Simulation summary

Task: estimate the RPBE result for CuPt₂ in I4/mmm.
Answer: density of states within about 0.2 eV of the Fermi energy 1.186 states/eV per atom and average Fermi velocity 3.535 10⁵ m/s

Q: What does HSE06@PBE give for an isolated sheet of GaTe (+1.5% uniaxial strain in its plane, at right angles to a shortest lattice vector)?
A: The conduction band minimum below the vacuum level is 3.7 eV.

Q: What does LDA give for SSeTi in R3m?
A: The average Fermi velocity is 1.959 10⁵ m/s.

Task: estimate the PBEsol result for PdSi₄Ti₂Zr in Pmmm.
Answer: volume 15 A^3/atom

Task: estimate the PBE result for MnO₈SnTa₂ in C2/m (+2.4% biaxial strain in the (100) plane, other dimensions held).
Answer: net magnetization 0.4 μB/atom

Q: What does PBEsol+D3(BJ) give for rutile SnO2 in P42/mnm?
A: The computed minimum direct band gap is 0.440 eV.
In experiments on it, the band gap is 3.5 eV (n-type electrode).

Q: What does PET-OMAD-S (machine-learned potential) give for Al2BAs3 in P3m1?
A: The volume is 20 A^3/atom.

Task: estimate the PBEsol result for anti-K2NiF4-type Ca₄OP₂.
Answer: computed bandgap energy 1.2 eV

Task: estimate the Tersoff (force field) result for hexagonal-diamond Ge in P6₃/mmc.
Answer: bulk modulus 76 GPa
In experiments on Ge (Fd-3m), the bulk modulus is 75.8 GPa.

Q: What does PBE+D3(BJ) give for ZrSeS in P3m1 (on the lattice of SnSeS)?
A: The computed minimum direct band gap is 1.113 eV.

Task: estimate the PET-OMat-S (machine-learned potential) result for InSb in P4/mmm (remark: without LO-TO splitting).
Answer: ω_max(Γ) 108 cm⁻¹
In the lab, InSb (zinc blende, F-43m) shows a highest zone-centre phonon of 180 cm⁻¹ (Raman spectroscopy).

Task: estimate the PET-OMat-S (machine-learned potential) result for N₃Sc₂Y in I4/mmm.
Answer: lowest zone-center optical phonon frequency (negative if imaginary) 111.6 cm⁻¹